DFT results

CdSnO₂ (cadmium tin oxide) (P4/nmm, #129), at p = 0.5 GPa; r2SCAN+D3(BJ); electron effective mass: 0.47 electron masses
PdNiSi₂ (palladium nickel silicide) (Pmn2₁, #31), +0.5% [001] uniaxial strain; PBEsol (remark: doubtful: the average over energy may be far from the value at the Fermi level itself, and can even change the other way); density of states within about 0.2 eV of the Fermi level: 0.294 states/eV per atom
Nb₂CN (Imm2, #44), +0.5% isotropic strain within the (001) plane; PBE; longest distance from C to its first shell of neighbours: 2.274 Å; strain normal to the (001) plane: -0.289 %
ordered ZnSe₀.₅Te₀.₅ (P3m1, #156); LDA; electron effective mass: 0.09 electron masses
MgZnSn2O6 (R3), at 8 GPa; r2SCAN; electron effective mass: 0.28 electron masses
silver indium molybdate (I4̄, #82); PBEsol (remark: doubtful: it includes the strain energy of another functional's geometry); formation energy: -1.62 eV per atom
ordered W₀.₅Mo₀.₅S₀.₅Se₁.₅ (P3m1, #156); r2SCAN+rVV10; theoretical band gap: 0.98 eV
c-boron nitride, -1.2% [110] uniaxial strain; PBE; theoretical band gap: 4.36 eV; vs lab value: unstrained BN (cubic, F-43m): band gap = 6.0 eV
ZnPb₄Se₄S₄ (R3m, #160); PET-OMAD-S (machine-learned potential); volume: 26.5 Å³ per atom
NaYSeTe (R3m, #160); HSE06@PBE; theoretical smallest direct gap: 3.132 eV
MgCoO₂ (magnesium cobalt oxide) (P3m1, #156); LDA (remark: doubtful: it includes the strain energy of another functional's geometry); formation energy: -1.83 eV per atom
InGa₅Te₅Se, free-standing 2D crystal; PBE; lattice constant a: 4.126 Å; lattice constant b: 23.90 Å; mean distance to the nearest neighbour: 2.601 Å; height between the outermost atoms: 5.452 Å; shortest distance from Te to its first shell of neighbours: 2.683 Å; longest distance from Te to its first shell of neighbours: 2.852 Å
ordered InGa₀.₅Al₀.₅S₃ (R3, #146); MACE-MPA-0 (machine-learned potential); formation energy: -0.61 eV per atom
NiS (P42/mmc); PBE; lowest optical phonon at the zone centre (negative if imaginary): 146.4 cm⁻¹
InGaSe2, sheet, +1% biaxial strain in its plane; HSE06 (remark: doubtful); ionization energy: 6.49 eV
ordered Sn₀.₅Ge₀.₁₂₅Si₀.₃₇₅ (R3m, #160), -0.5% isotropic strain within the (0001) plane; PBEsol; volume: 27.0 Å³ per atom
Sn₅C₃ (tin carbide) (P4̄3m, #215); PET-MAD-S 1.6 (machine-learned potential); shear modulus (Hill average): 40.66 GPa; Young's modulus (Hill average): 105.8 GPa; elastic constant C11: 127.1 GPa; elastic constant C12: 69.24 GPa; elastic constant C44: 51.08 GPa
NaAgAl2S4 (C2/m), at 1 GPa; HSE06@PBE; theoretical band gap: 2.96 eV
PbSiCl₆ (P312, #149), strained +0.75% in shear between [112̄0] and [0001]; PBE+D3(BJ); electron effective mass: 1.32 electron masses
InGa3Al2N6 (Cm), +3.38% shear strain between [100] and [010]; PBE; theoretical smallest direct gap: 1.571 eV
ordered Ta₀.₅Nb₀.₅C (P6̄m2, #187); r2SCAN; density of states within about 0.2 eV of the Fermi level: 0.425 states/eV per atom; mean Fermi velocity: 6.248 10⁵ m/s
alpha′-NaV₂O₅, at p = 3 GPa; PBE; theoretical band gap: 0.17 eV; vs lab value: NaV2O5 (Pmmn) at ambient pressure: optical gap = 0.9 eV (single crystal, 300 K, ellipsometry)
HfZr₂VS₈ (hafnium zirconium vanadium sulfide) (Amm2, #38); PBEsol; formation energy: -1.27 eV per atom
aluminum oxide (R3m, #160), +1.2% [0001] uniaxial strain; rigid-ion Morse (force field); energy relative to the unstrained cell: 1.199 meV/atom; uniaxial stress, positive in tension: 3.614 GPa